{"formula": "Hg2 Se1 Te1", "sg": "No. 156", "case": "(11-20)-oriented surface, 8.9 Å thick film", "xc": "LDA", "mean nearest-neighbour distance [Å]": 2.631, "slab thickness d between the centres of the outermost atoms [Å]": 7.393, "closest atom–atom distance [Å]": 2.571}
{"formula": "ilmenite LiNbO3", "case": "(10-11)-oriented surface, 17.3 Å thick film", "xc": "HSE06@PBE", "VBM depth below vacuum [eV]": 8.60}
{"formula": "TiTaSiGe", "sg": "Cm", "case": "(010) surface, 5.3 Å film", "xc": "PBEsol", "near-Fermi-level density of states (DOS, window half-width ≈ 0.2 eV) [states/eV per atom]": 0.821}
{"formula": "Sr3InN3", "sg": "P63/m", "xc": "PBE+D3(BJ)", "computed energy band gap [eV]": 0.41}
{"formula": "Pb1 Sn1 Te2", "sg": "No. 123", "xc": "HSE06", "computed energy band gap [eV]": 0.31}
{"formula": "I3 Pb1 Tl1", "sg": "No. 63", "case": "(110)-oriented surface, 8.7 Å thick film", "xc": "r2SCAN", "conduction band minimum below the vacuum level [eV]": 3.29}
{"formula": "Ga2AlInAs2Sb2", "sg": "Pm", "xc": "PBE+D3", "formation energy [eV/atom]": -0.25}
{"formula": "α-GeS", "case": "two-dimensional crystal, layer number N = 1", "xc": "LDA", "VBM depth below vacuum [eV]": 5.22, "measured": "GeS (orthorhombic layered, Pnma): ionisation energy = 5.74 eV (XPS)"}
{"formula": "alpha-PbO2-type SnO2", "xc": "HSE06@PBE", "computed Eg (direct) [eV]": 3.068, "measured": "SnO2 (Pbcn): band gap = 3.74 eV (film, optical transmission)"}
{"formula": "chalcopyrite InGaP2", "sg": "No. 122", "case": "(110)-oriented surface, 8.0 Å thick film", "xc": "vdW-DF2", "VBM depth below vacuum [eV]": 5.48}
{"formula": "tetragonal SrMoO4", "case": "W replacing Mo (WMo), substituted fraction x = 1/4", "xc": "PBE", "cell length a [Å]": 5.477, "c-axis length [Å]": 12.18, "mean distance between the dopant and its 4 nearest neighbours [Å]": 1.806, "relative change in volume per atom [%]": 0.162}
{"formula": "monoclinic Ga2O3", "case": "(100)-oriented surface, 18.2 Å thick film", "xc": "RPBE", "VBM depth below vacuum [eV]": 6.86}
{"formula": "Ga3 Na2", "sg": "No. 139", "xc": "LDA", "volumetric mass density [g/cm^3]": 3.881, "mean nearest-neighbour distance [Å]": 2.690, "cell length a [Å]": 5.848, "c-axis length [Å]": 12.77, "avg. NN distance (Na) [Å]": 3.036}
{"formula": "Si1 Ti1", "sg": "No. 65", "case": "neutral Ti vacancy (VTi), supercell size: 32 atoms", "xc": "r2SCAN", "near-Fermi-level density of states (DOS, window half-width ≈ 0.4 eV) [states/eV per atom]": 0.590}
{"formula": "Mn1 S2 Zn1", "sg": "No. 156", "case": "(11-20)-oriented surface, 3.8 Å thick film", "xc": "LDA", "remark": "not the ground state; doubtful: it includes the strain energy of another functional's geometry", "surface energy per unit area [J m⁻²]": 0.55}
{"formula": "N2 Si1 Zn1", "sg": "No. 160", "case": "(11-20)-oriented surface, 9.2 Å thick film", "xc": "HSE06@PBE", "VBM depth below vacuum [eV]": 6.41}
{"formula": "LaCoSi", "sg": "P4/nmm", "case": "(100) surface, 6.0 Å film", "xc": "optB86b-vdW", "WF [eV]": 3.08, "measured": "LaCoSi (P4/nmm): work function = 2.7 eV"}
{"formula": "In1 Se1", "sg": "No. 160", "case": "two-dimensional crystal, 2-layer-thick film", "xc": "PBE+D3(BJ)", "conduction band minimum below the vacuum level [eV]": 4.56, "measured": "In1 Se1 (layered, R3m): electron affinity = 4.45 eV (few layers)"}
{"formula": "C1 Hf1 N2 Ti2", "sg": "No. 164", "case": "neutral Hf vacancy (VHf), 24-atom supercell, elemental reference states", "xc": "PBEsol", "energy of formation [eV]": 3.82}
{"formula": "LiRh2Si2", "sg": "P4/mbm", "case": "neutral Li-on-Si antisite, 30-atom cell", "xc": "LDA", "near-Fermi-level density of states (DOS, window half-width ≈ 0.4 eV) [states/eV per atom]": 0.246}
{"formula": "MgP2SnS6", "sg": "C2", "case": "sheet, 2 layers", "xc": "rev-vdW-DF2", "computed energy band gap [eV]": 1.77}
{"formula": "Hf1 Zr1", "sg": "No. 187", "case": "(11-20)-oriented surface, 9.5 Å thick film", "xc": "PBEsol", "remark": "doubtful", "near-Fermi-level density of states (DOS, window half-width ≈ 0.2 eV) [states/eV per atom]": 0.905}
{"formula": "Ge4TeSe3", "sg": "R3m", "xc": "r2SCAN", "remark": "doubtful: it relaxed to a cell whose proportions differ from the given one's by over 8%", "formation energy [eV/atom]": -0.12}
{"formula": "Ga1 In3 S2 Se2", "sg": "No. 160", "xc": "PBE+D3(BJ)", "cell length a [Å]": 3.889, "c-axis length [Å]": 48.49}